Computed values

Li2NiMn3O8 [R3m, #160] by vdW-DF-cx → magnetic moment 0.49 μB/atom [measured: LiNi0.5Mn1.5O4 (cation-ordered cubic spinel, P4332): saturation moment per atom 0.4571 μB (powder, 2 K, VSM magnetization isotherm)]
KNaFeF4 [I4mm], +1% uniaxial strain along [001] by GGA-PBEsol → magnetic moment 0.00 μB/atom
Re2S3Se [P3m1] by rev-vdW-DF2 → magnetic moment 0.03 μB/atom
ordered W0.5Mo0.5CoAl2 [Pmm2, #25], biaxially strained by +0.5% in the (001) plane by vdW-DF-cx (remark: not the ground state) → magnetic moment 0.09 μB/atom
calcite-type NiCO3 by RPBE+U (remark: not the ground state) → magnetic moment 0.40 μB/atom
Sr2NbRuO6 [P4/mcc, #124] by DFT-LDA → magnetic moment 0.04 μB/atom
In2HfMnSi2 [P-3m1, #164] by PW91 → magnetic moment 0.50 μB/atom
RuIrCo2 [C2/m, #12], uniaxially strained by +1.6% along [010] by DFT-LDA → magnetic moment 0.65 μB/atom
Li2MnO2F [Cc], -1% biaxial strain in the (001) plane by GGA-PBEsol → magnetic moment 0.67 μB/atom
LaAgV2O6 [P4/mmm, #123] by GGA-PBE → magnetic moment 0.20 μB/atom
FeCoB [Pbcm, #57], uniaxially strained by +1.5% along [001] by GGA-PBE → magnetic moment 1.01 μB/atom
CoFe [Cmmm, #65], -3% equibiaxial strain in (001), other strain components zero by revPBE → magnetic moment 2.20 μB/atom [measured: unstrained CoFe (Pm-3m): saturation moment per atom 2.42 μB (ordered alloy)]
VSnS4, 2D sheet, biaxially strained in plane by +1.5% by HSE06 hybrid DFT → magnetic moment 0.17 μB/atom
FeCo9 [Amm2] by DFT-LDA → magnetic moment 1.65 μB/atom
VGa3O6 [R3, #146] by PBE+U → magnetic moment 0.00 μB/atom
FeP [Pnma], on the lattice of FeAs by r2SCAN+rVV10 → magnetic moment 0.00 μB/atom
Mg3FeSi2O8 [Pmc21, #26] by PBEsol0 → magnetic moment 0.29 μB/atom
NiPt [P2, #3], +1.6% [001] uniaxial strain, lateral dimensions fixed by GGA-PBE → magnetic moment 0.52 μB/atom [measured: unstrained NiPt (disordered, Fm-3m): saturation moment per atom 0.25 μB (disordered, vibrating sample magnetometer)]
NdVO3 [Pm-3m], on the lattice of NdCrO3 by r2SCAN+rVV10 → magnetic moment 1.00 μB/atom
TiBiFe2O6 [R3, #146], at a pressure of 3 GPa by GGA-PBE → magnetic moment 0.01 μB/atom
LaMnCo [Imma, #74] by AM05 → magnetic moment 1.10 μB/atom
Cr3MnSi4 [R3, #146], biaxially strained by -1.6% in the (0001) plane by LAK (remark: doubtful) → magnetic moment 0.69 μB/atom
VZrS4, sheet by revPBE → magnetic moment 0.17 μB/atom
EuAgBi [P63/mmc, #194], biaxially strained by +1% in the (0001) plane by GGA-PBE → magnetic moment 2.34 μB/atom